Simulation summary

compound & space group & system & theory & result & measured \\
\hline
monoclinic Bi$_{2}$In$_{3}$P$_{2}$Tl & C2, monoclinic & - & MACE-MPA-0 (machine-learned potential) & arithmetic mean of the Voigt and Reuss shear moduli 13.96 GPa; E$_{VRH}$ 37.60 GPa; maximum phonon frequency at Γ (simulation cell) 281.1 1/cm; In$_{2}$PBi–Tl$_{2}$PBi mixing energy (I$\bar{4}$2d endmembers as reference) -8.182 meV atom⁻¹; ν (Hill average) 0.347; longitudinal sound velocity v$_{l}$ (polycrystalline) 3.026 km/s & - \\
trigonal STeTi & P$\bar{3}$m1, trigonal & -4.5% biaxial strain in the (0001) plane & r2SCAN+rVV10 & N(E) within ~0.2 eV of E$_{F}$ 0.469 states/eV per atom; elastic strain energy 40.73 meV atom⁻¹; direction-averaged in-plane stress σ$_{ip}$ (positive for tension) -6.582 GPa & - \\
Cu3Au-type Ir$_{3}$V & - & at 9 GPa & rVV10 & cell volume per atom 14.1 Å3/atom & Ir3V (Pm-3m) at ambient pressure: volume = 13.85 Å³/atom (diffraction) \\
tetragonal Cl$_{4}$Cs$_{2}$F$_{2}$Ge & I4/mmm, tetragonal & +3% biaxial strain in the (001) plane, other dimensions held & DFT-r2SCAN & elastic strain energy 3.205 meV atom⁻¹; direction-averaged in-plane stress σ$_{ip}$ (positive for tension) 0.552 GPa & - \\